According to DFT (PBEsol), AgLu<sub>2</sub>Ge<sub>2</sub> (space group #127) (remark: without LO-TO splitting) has a highest optical phonon frequency at Γ of 231 cm⁻¹.
According to SevenNet-l3i5 (machine-learned potential), LiBSiS<sub>4</sub> (space group #82) (remark: without LO-TO splitting) has a highest optical phonon frequency at Γ of 610 cm⁻¹.
According to DFT (PBEsol), niobium arsenide (space group #109) (using the NbP cell parameters) (remark: without LO-TO splitting) has a highest optical phonon frequency at Γ of 313 cm⁻¹. Experiment gives unstrained NbAs (body-centred tetragonal, non-centrosymmetric (C4v), I41md) a highest zone-centre phonon of 275 cm⁻¹ (single crystal, 300 K, Raman spectroscopy).
According to DFT (PBE), V3S2 (space group R32) (remark: without LO-TO splitting) has a highest optical phonon frequency at Γ of 439 cm⁻¹.
According to PET-MAD-S 1.6 (machine-learned potential), SnSi2O6 (space group C2) (+3% uniaxial strain along [100]) (remark: without LO-TO splitting) has a highest optical phonon frequency at Γ of 1063 cm⁻¹.
According to DFT (LDA), SrSe<sub>2</sub> (space group #139) (remark: without LO-TO splitting) has a highest optical phonon frequency at Γ of 242 cm⁻¹.
At the PET-OMat-S (machine-learned potential) level, MgAg<sub>2</sub>In (space group #225) (remark: without LO-TO splitting) shows a highest optical phonon frequency at Γ of 187 cm⁻¹.
At the PET-OMat-S (machine-learned potential) level, FeSi-type ruthenium monosilicide (+3% strain applied along the [111] axis) (remark: without LO-TO splitting) shows a highest optical phonon frequency at Γ of 432 cm⁻¹.
According to PET-MAD-S 1.6 (machine-learned potential), MoSiC<sub>2</sub> (space group #156) (remark: without LO-TO splitting) has a highest optical phonon frequency at Γ of 808 cm⁻¹.
According to DFT (PBEsol), AgIn2 (space group Fm-3m) (remark: without LO-TO splitting) has a highest optical phonon frequency at Γ of 132 cm⁻¹.
According to DFT (PBE), Cs<sub>2</sub>Mg<sub>2</sub>SbBi (space group #99) (remark: without LO-TO splitting) has a highest optical phonon frequency at Γ of 238 cm⁻¹.
According to DFT (PBE), trigonal lithium niobate (under uniaxial strain of +2.4% in the [11-20] direction, other dimensions fixed) (remark: without LO-TO splitting) has a highest optical phonon frequency at Γ of 852 cm⁻¹. Experiment gives unstrained LiNbO3 (R-3) a highest zone-centre phonon of 738 cm⁻¹ (powder, Raman scattering).
According to Stillinger-Weber (force field), Cd<sub>3</sub>S<sub>2</sub>Te (space group #156) ((0001) plane strained biaxially by -3%) (remark: without LO-TO splitting) has a highest optical phonon frequency at Γ of 376 cm⁻¹.
At the DFT (LDA) level, PbTiO<sub>2</sub>Te (space group #123) (remark: without LO-TO splitting) shows a highest optical phonon frequency at Γ of 342 cm⁻¹.
At the rigid-ion Morse (force field) level, rutile tin dioxide (+3.6% biaxial (001) strain at constant perpendicular cell length) (remark: without LO-TO splitting) shows a highest optical phonon frequency at Γ of 761 cm⁻¹. In the lab, unstrained SnO2 (P42/mnm) shows a highest zone-centre phonon of 781 cm⁻¹ (Raman).
At the PET-MAD-S 1.6 (machine-learned potential) level, ScVPSb (space group P63mc) (remark: without LO-TO splitting) shows a highest optical phonon frequency at Γ of 390 cm⁻¹.
According to PET-OMAD-S (machine-learned potential), hexagonal sodium antimonide (+1.5% biaxial (0001) strain at constant perpendicular cell length) (remark: without LO-TO splitting) has a highest optical phonon frequency at Γ of 194 cm⁻¹.
At the DFT (LDA) level, ZrSi<sub>5</sub>N<sub>8</sub> (space group #82) (remark: without LO-TO splitting) shows a highest optical phonon frequency at Γ of 980 cm⁻¹.
According to rigid-ion Morse (force field), SnSi<sub>3</sub>O<sub>8</sub> (space group #143) (remark: without LO-TO splitting) has a highest optical phonon frequency at Γ of 1082 cm⁻¹.
According to DFT (r2SCAN), thallium arsenic selenide (space group #160) ((10-10) plane strained biaxially by +2%) (remark: without LO-TO splitting) has a highest optical phonon frequency at Γ of 243 cm⁻¹.
According to SevenNet-l3i5 (machine-learned potential), LaYO3 (space group P3m1) (remark: without LO-TO splitting) has a highest optical phonon frequency at Γ of 475 cm⁻¹.
According to rigid-ion Morse (force field), Zn2TiGeO6 (space group R3) (remark: without LO-TO splitting) has a highest optical phonon frequency at Γ of 854 cm⁻¹.
According to PET-OMat-S (machine-learned potential), BaGa<sub>2</sub>ZrO<sub>6</sub> (space group #123) (remark: without LO-TO splitting) has a highest optical phonon frequency at Γ of 758 cm⁻¹.
At the GFN1-xTB (tight binding) level, In<sub>5</sub>ScN<sub>6</sub> (space group #25) (using the In<sub>5</sub>AlN<sub>6</sub> cell parameters) (remark: without LO-TO splitting) shows a highest optical phonon frequency at Γ of 480 cm⁻¹.
According to DFT (PBEsol), MoSi2-type TaNi<sub>2</sub> (at 10 GPa) (remark: doubtful: differences from other cells or methods may come from unequal k-meshes, smearings or other settings; without LO-TO splitting) has a highest optical phonon frequency at Γ of 271 cm⁻¹.
According to PET-MAD-S 1.6 (machine-learned potential), B<sub>2</sub>NP (space group #160) (+1.6% biaxial (11-20) strain at constant perpendicular cell length) (remark: without LO-TO splitting) has a highest optical phonon frequency at Γ of 973 cm⁻¹.
At the MACE-MPA-0 (machine-learned potential) level, CaNiOS (space group Pmmm) (remark: doubtful: it relaxed to a cell whose proportions differ from the given one's by over 8%; without LO-TO splitting) shows a highest optical phonon frequency at Γ of 375 cm⁻¹.
According to PET-OMat-S (machine-learned potential), KSrH<sub>3</sub> (space group #221) (remark: without LO-TO splitting) has a highest optical phonon frequency at Γ of 1244 cm⁻¹.
At the MACE-MPA-0 (machine-learned potential) level, nickel monosilicide (space group #59) (remark: doubtful: it relaxed to a cell whose proportions differ from the given one's by over 8%; without LO-TO splitting) shows a highest optical phonon frequency at Γ of 346 cm⁻¹. As measured, NiSi (Pnma) has a highest zone-centre phonon of 398 cm⁻¹ (film, Raman scattering at room temperature).
At the MACE-MPA-0 (machine-learned potential) level, LuGaAl<sub>2</sub>O<sub>6</sub> (space group #146) (remark: without LO-TO splitting) shows a highest optical phonon frequency at Γ of 678 cm⁻¹.
At the PET-MAD-S 1.6 (machine-learned potential) level, Ni<sub>2</sub>SSe (space group #187) (at 1.5 GPa) (remark: without LO-TO splitting) shows a highest optical phonon frequency at Γ of 253 cm⁻¹.
At the PET-OMAD-S (machine-learned potential) level, AuAg<sub>2</sub>Sn (space group #25) (remark: without LO-TO splitting) shows a highest optical phonon frequency at Γ of 175 cm⁻¹.